Computed values

When SbGaCl6 [R-3] is calculated with r²SCAN, the volume is 24.4 Å³/atom. Experimentally, SbGaCl6 (P21/c) has a volume of 29.48 Å³/atom (diffraction).

We ran HSE on Cs2InF5 (cesium indium fluoride) [#123] (-0.75% (001) biaxial strain) and found that its volume is 24.1 Å³/atom.

We ran SevenNet-0+D3(BJ) (machine-learned potential) on ordered Cs0.5K0.5ZnSb0.75P0.25 [#8] (ε_[001] = +0.8%, uniaxial) and found that its volume is 30.8 Å³/atom.

We ran HSE on infinite-layer nickelate NiGdO2 and found that its volume is 12.0 Å³/atom.

When Ti5WC2 (titanium tungsten carbide) [#6] is calculated with PET-OMat-S (machine-learned potential), the volume is 14.2 Å³/atom.

When ordered Cd0.5Hg0.25Zn0.25Se [#6] is calculated with r²SCAN, the volume is 27.4 Å³/atom.

We ran GGA-PBEsol on AlB4N5 [#119] and found that its volume is 6.7 Å³/atom.

We ran LDA on Se [#166] and found that its volume is 21.4 Å³/atom. Measurements on Se (P21/c) find a volume of 29.25 Å³/atom (150 K, diffraction).

We ran GGA-PBEsol on Zr4Co3NiSi4 (zirconium cobalt nickel silicide) [#121] (+0.5% (001) biaxial strain) and found that its volume is 16.0 Å³/atom.

We ran r²SCAN+SOC on Sr2Pt3LiAs4 (strontium platinum lithium arsenide) [#115] and found that its volume is 20.0 Å³/atom.

When Al2MgO4 spinel (ε_[111] = -1.5%, uniaxial) is calculated with rigid-ion Morse (force field), the volume is 9.3 Å³/atom. In experiments on unstrained Al2MgO4 (Fd-3m), the volume is 9.45 Å³/atom (diffraction).

We ran WC on Sc3Rh2Pt intermetallic [#123] and found that its volume is 16.7 Å³/atom.

When alpha-O [#12] is calculated with BEEF-vdW (remark: doubtful: it relaxed to a cell whose proportions differ from the given one's by over 8%), the volume is 18.7 Å³/atom.

We ran GFN1-xTB (tight binding) on Ag7Cu intermetallic [#123] and found that its volume is 18.3 Å³/atom.

When Al3N2As [#36] (+2.25% (001) biaxial strain) is calculated with TM, the volume is 13.7 Å³/atom.

When Ba5As3 (barium arsenide) [#193] (+3% (0001) biaxial strain) is calculated with MACE-MPA-0 (machine-learned potential), the volume is 39.2 Å³/atom.

When ZnInGaSe3Te [P1] (-1.2% uniaxial strain along [100]) is calculated with HSE, the volume is 27.8 Å³/atom.

We ran GGA-PBEsol on rhombohedral NbKO3 [#160] (-3% (11-20) biaxial strain) and found that its volume is 12.4 Å³/atom. Experimentally, unstrained NbKO3 (P4mm) has a volume of 12.98 Å³/atom (diffraction).

We ran rVV10 on HfSnS4 [P2/m] and found that its volume is 23.3 Å³/atom.

When Pb6CdSnSe8 [P2/m] (-0.5% uniaxial strain along [100]) is calculated with HSE, the volume is 28.2 Å³/atom.

We ran HSE on Cd7Cu [Fmmm] (remark: doubtful: it relaxed to a cell whose proportions differ from the given one's by over 8%) and found that its volume is 21.1 Å³/atom.

We ran EAM (force field) on CoNi5Cu4 intermetallic [#123] (ε_[100] = -2.4%, uniaxial) and found that its volume is 11.2 Å³/atom.

When TiMg2PN4 [#42] is calculated with MACE-MPA-0 (machine-learned potential), the volume is 11.6 Å³/atom.

When RbNa2Tl3I6 [C2/m] is calculated with HSE, the volume is 42.5 Å³/atom.